Computed values

We ran r²SCAN on Cr2Rh intermetallic [Fd-3m] and found that its bulk modulus B_0 is 277 GPa.
We ran PET-OMat-S (machine-learned potential) on Ti3Al2 intermetallic [R-3m] and found that its bulk modulus B_0 is 111 GPa.
We ran PET-MAD-S 1.6 (machine-learned potential) on CaPtN (calcium platinum nitride) [P4_2/mmc] and found that its bulk modulus B_0 is 110 GPa.
When Cs2AlH5 [P4/mmm] is calculated with SevenNet-0 (machine-learned potential), the bulk modulus B_0 is 15 GPa.
When KRbLaYS4 [P2/m] is calculated with MACE-MPA-0 (machine-learned potential), the bulk modulus B_0 is 37 GPa.
We ran PET-OMat-S (machine-learned potential) on TiCdGa2 [P4/mmm] and found that its bulk modulus B_0 is 83 GPa.
When Zr2Rh3Si (zirconium rhodium silicide) [R-3m] is calculated with PET-OMat-S (machine-learned potential), the bulk modulus B_0 is 178 GPa.
When Cu2ZnHfSe4 [I-4] is calculated with PET-OMAD-S (machine-learned potential), the bulk modulus B_0 is 68 GPa.
When CsRbLi4As2 (cesium rubidium lithium arsenide) [Pmm2] is calculated with GGA-PBEsol, the bulk modulus B_0 is 20 GPa.
When Ti2NAs [P63/mmc] is calculated with HSE, the bulk modulus B_0 is 203 GPa.
We ran PET-MAD-S 1.6 (machine-learned potential) on CsMgBeF5 (cesium magnesium beryllium fluoride) [P1] and found that its bulk modulus B_0 is 16 GPa.
When MoNi6Zn [P4/mmm] is calculated with GGA-PBEsol, the bulk modulus B_0 is 226 GPa.
When NbNi2 intermetallic [I4/mmm] is calculated with GGA-PBEsol, the bulk modulus B_0 is 221 GPa.
We ran SevenNet-0 (machine-learned potential) on LiYPdSn intermetallic [F-43m] and found that its bulk modulus B_0 is 85 GPa.
When tetragonal SnTiO3 is calculated with PET-OMAD-S (machine-learned potential), the bulk modulus B_0 is 82 GPa. Experiment gives SnTiO3 (R-3) a bulk modulus of 23 GPa (synchrotron powder diffraction in a diamond anvil cell to 19 GPa).
When Hf5Pt3 intermetallic [P-4m2] is calculated with PET-MAD-S 1.6 (machine-learned potential), the bulk modulus B_0 is 153 GPa.
We ran rVV10 on Hf3TeS2H3Br3 [Cm] and found that its bulk modulus B_0 is 40 GPa.
We ran GGA-PBEsol on NbWIr2 [Pmmm] and found that its bulk modulus B_0 is 320 GPa.
We ran GGA-PBEsol on Fr2Ga2Bi2O (francium gallium bismuth oxide) [C2/m] and found that its bulk modulus B_0 is 22 GPa.
When CuGaSe2 (copper gallium selenide) [P-4m2] is calculated with GGA-PBEsol, the bulk modulus B_0 is 70 GPa. In the lab, CuGaSe2 (chalcopyrite, I-42d) shows a bulk modulus of 71 GPa.
We ran GGA-PBEsol on Mn3Pb intermetallic [Pm-3m] (remark: not the ground state) and found that its bulk modulus B_0 is 113 GPa.
When SrCd2C3N6 [C2/m] is calculated with PET-OMAD-S (machine-learned potential), the bulk modulus B_0 is 79 GPa.
When Zr2CdZn6 [P6/mmm] is calculated with GGA-PBEsol, the bulk modulus B_0 is 93 GPa.
When CdMgZnTe3 (cadmium magnesium zinc telluride) [Cc] is calculated with GGA-PBEsol, the bulk modulus B_0 is 42 GPa.
When Mn2N (manganese nitride) [P6_3/mmc] is calculated with GGA-PBEsol, the bulk modulus B_0 is 353 GPa.
When Na3PSe3S [R3m] is calculated with GGA-PBEsol, the bulk modulus B_0 is 23 GPa.
We ran PET-MAD-S 1.6 (machine-learned potential) on Na2AgAuF4 [Pm] and found that its bulk modulus B_0 is 65 GPa.
We ran PET-OMat-S (machine-learned potential) on BeCN2 [I-4m2] and found that its bulk modulus B_0 is 118 GPa.
We ran r²SCAN on Mn3FeAl4 [P4/mmm] (remark: doubtful: it relaxed to a cell whose proportions differ from the given one's by over 8%) and found that its bulk modulus B_0 is 106 GPa.
When NbAgNi4 intermetallic [F-43m] is calculated with r²SCAN, the bulk modulus B_0 is 215 GPa.
We ran SevenNet-0 (machine-learned potential) on Ba3LaO4 (barium lanthanum oxide) [C2/m] and found that its bulk modulus B_0 is 66 GPa.
We ran PET-MAD-S 1.6 (machine-learned potential) on NbTa2MoB4 (niobium tantalum molybdenum boride) [Amm2] and found that its bulk modulus B_0 is 237 GPa.